Calculated properties

According to HSE, CaY2SnN in P4/mmm (remark: doubtful: it includes the strain energy of another functional's geometry) has an enthalpy of formation of -1.12 eV atom⁻¹.
According to GGA-PBEsol, Ca4AsSeSCl in I-4m2 (uniaxial [100] strain of -1%) has a lowest optical-branch frequency at the BZ center (negative for an imaginary mode) of 89.00 cm^-1.
According to HSE, Cu5AuIn2 in I4/mmm has a calculated bandgap energy of 0.00 eV.
At the GGA-PBEsol level, ordered In0.625Al0.375P in Cm shows a m_e* of 0.12 m_e.
At the r²SCAN level, IrO2 in P4_2/mnm (uniaxial [110] strain of -1%) shows a cell parameter a of 4.466 angstrom, a lattice parameter c of 3.172 angstrom, a mass per unit volume of 11.77 g/cc, a mean distance to the closest neighbouring atom of 1.953 angstrom, a shortest bond length from Ir to its first coordination sphere of 1.943 angstrom and a maximum distance from Ir to its first-shell neighbors of 1.996 angstrom. As measured, unstrained IrO2 (rutile, P42/mnm) has a = 4.499, c = 3.153 Å (300 K, synchrotron powder XRD). As measured, unstrained IrO2 (tetragonal, P42/mnm) has a density of 11.66 g/cm³.
At the r²SCAN level, InPO4 in I4_1/amd shows a calculated bandgap energy of 3.97 eV. As measured, InPO4 (orthorhombic, Cmcm) has a band gap of 4.5 eV.
At the N12 level, NH4At in Imm2 shows a K_0 of 5 GPa.
At the GGA-PBEsol level, W2TaMo3 in P4mm (remark: without LO-TO splitting) shows a highest-frequency Γ mode without LO–TO splitting of 267 cm^-1.